DFT results

Compound	Symmetry	System	Method	Remark	Result	experiment
tetragonal Cs2RbIn9	I-4m2, No. 119	-	DFT-LDA	-	DOS within ~0.4 eV of EF 0.157 states/eV per atom	-
trigonal Nb2W2Mo3C7	P3m1, No. 156	P_C center (site 1 of 7), 14.3% P-doped	r2SCAN meta-GGA	-	DOS within ~0.4 eV of EF 0.321 states/eV per atom	-
tetragonal Pd4GeSe8	I-4m2, No. 119	neutral Ge_Se center (3-fold site), periodic cell with 26 atoms	DFT (PBEsol)	-	DOS within ~0.4 eV of EF 0.464 states/eV per atom	-
modified-fluorite RuO2	-	Bi_Ru center, site fraction 1/8	SOGGA	-	DOS within ~0.4 eV of EF 0.587 states/eV per atom	-
rhombohedral SrLa2Rh9	R-3m, No. 166	neutral V_Rh center (site 1 of 3), periodic cell with 36 atoms	DFT (PBEsol)	-	DOS within ~0.4 eV of EF 1.057 states/eV per atom	-
hexagonal Zr2ZnN	P6_3/mmc, No. 194	B_N center, 5.56% B-doped	r2SCAN+SOC	-	DOS within ~0.4 eV of EF 0.482 states/eV per atom	-
orthorhombic MgPd6Ag5	Cmmm, No. 65	-	HSE06 hybrid DFT	-	DOS within ~0.4 eV of EF 0.281 states/eV per atom	-
tetragonal HfIrRh2	P4/mmm, No. 123	-	HISS	-	DOS within ~0.4 eV of EF 0.475 states/eV per atom	-
A15 V3Sb	Pm-3n, No. 223	Ga_Sb center, site fraction 1/8	r2SCAN meta-GGA	-	DOS within ~0.4 eV of EF 0.894 states/eV per atom	-
tetragonal Ti2C	I4_1/amd, No. 141	B_C center, site fraction 1/8	r2SCAN meta-GGA	-	DOS within ~0.4 eV of EF 0.534 states/eV per atom	-
triclinic Fe6PdPt3Ni4	P1, No. 1	-	r2SCAN meta-GGA	-	DOS within ~0.4 eV of EF 0.722 states/eV per atom; spin polarisation in the vicinity of the Fermi level -62.65 %; largest local magnetic moment (spin contribution) 3.168 μB; E_mix (ref. Fe3Pt2Ni2 and Fe3Pd2Ni2, both C2/m) -1.58 meV atom⁻¹	-
tetragonal Ba2Ag2CoO2Se2	I4/mmm, No. 139	-	DFT (PBEsol)	-	DOS within ~0.4 eV of EF 0.468 states/eV per atom; spin polarisation in the vicinity of the Fermi level -71.75 %; largest local magnetic moment (spin contribution) 2.054 μB	ordered moment 3.97 μB (for Co, 5 K, powder neutron diffraction)
rhombohedral Sc8P3S4O	R-3m, No. 166	I_S center (site 1 of 2), site fraction 1/8	AM05	-	DOS within ~0.4 eV of EF 0.435 states/eV per atom	-
Ag8Cu4Al15In	R3m	-	r2SCAN+SOC	-	DOS within ~0.4 eV of EF 0.319 states/eV per atom	-
trigonal Hf2TaS4Se2	P-3m1, No. 164	Te_S center (site 1 of 2), 25% Te-doped	r2SCAN+D3(BJ)	-	DOS within ~0.4 eV of EF 0.329 states/eV per atom	-
trigonal B3N2As	P3m1, No. 156	neutral N_i center, periodic cell with 48 atoms	HSEsol	-	DOS within ~0.4 eV of EF 0.038 states/eV per atom	-
tetragonal Nb6ON5	I4/mmm, No. 139	-	DFT (PBEsol)	-	DOS within ~0.4 eV of EF 0.597 states/eV per atom; highest phonon frequency at q = 0 for the cell used in the calculation 666.0 cm⁻¹	-
monoclinic LaRh3	C2/m, No. 12	Ir_Rh center (site 3 of 3), site fraction 1/27	rev-vdW-DF2	-	DOS within ~0.4 eV of EF 1.004 states/eV per atom	-
monoclinic TiV5	C2/m, No. 12	Zr_Ti center, site fraction 1/4	r2SCAN meta-GGA	-	DOS within ~0.4 eV of EF 1.498 states/eV per atom	-
B2 VRu	Pm-3m	Al substituting for V, 1 in 16	HSE06 hybrid DFT	doubtful	DOS within ~0.4 eV of EF 0.905 states/eV per atom	-
D019 WIr3	-	-	WC	-	DOS within ~0.4 eV of EF 0.565 states/eV per atom	-
GeSi4C4Sn	Cm	Al substituting for Ge, 1 in 5	HSE12s	-	DOS within ~0.4 eV of EF 0.076 states/eV per atom	-
rhombohedral Nb2Mn3Ge	R-3m, No. 166	neutral V_Mn center, periodic cell with 24 atoms	r2SCAN meta-GGA	-	DOS within ~0.4 eV of EF 0.885 states/eV per atom; spin polarisation in the vicinity of the Fermi level 2.39 %; largest local magnetic moment (spin contribution) 2.735 μB	-
Hf3TiC4	C2/m	-	BEEF-vdW	-	DOS within ~0.4 eV of EF 0.154 states/eV per atom	-
orthorhombic Ca2Zn7In	C222, No. 21	Li_Zn center (site 3 of 5), site fraction 1/21	DFT (PBEsol)	-	DOS within ~0.4 eV of EF 0.449 states/eV per atom	-
tetragonal In5Se8	I-4m2, No. 119	Pb_In center (6-fold site), site fraction 1/10	r2SCAN+SOC	doubtful: the average over energy may be far from the value at the Fermi level itself, and can even change the other way	DOS within ~0.4 eV of EF 0.566 states/eV per atom	-
tetragonal ZrIr2Cu	P4/mmm, No. 123	-	WC	-	DOS within ~0.4 eV of EF 0.708 states/eV per atom	-
Sc4CSe3	Cmmm	neutral Se interstitial, 32-atom cell	HSE06 hybrid DFT	-	DOS within ~0.4 eV of EF 0.269 states/eV per atom	-
orthorhombic Sc4BiTeS2	Pmmm, No. 47	-	r2SCAN meta-GGA	-	DOS within ~0.4 eV of EF 0.612 states/eV per atom	-
trigonal La6In2Al	P31m, No. 157	-	HSE06 hybrid DFT	-	DOS within ~0.4 eV of EF 0.969 states/eV per atom	-
hexagonal ScAgGa	P-6m2, No. 187	-	HSE06 hybrid DFT	-	DOS within ~0.4 eV of EF 0.442 states/eV per atom	-
Zr4SnC2Sb	P-6m2	neutral Zr vacancy (site 1 of 2), 32-atom cell	vdW-DF2	-	DOS within ~0.4 eV of EF 0.411 states/eV per atom	-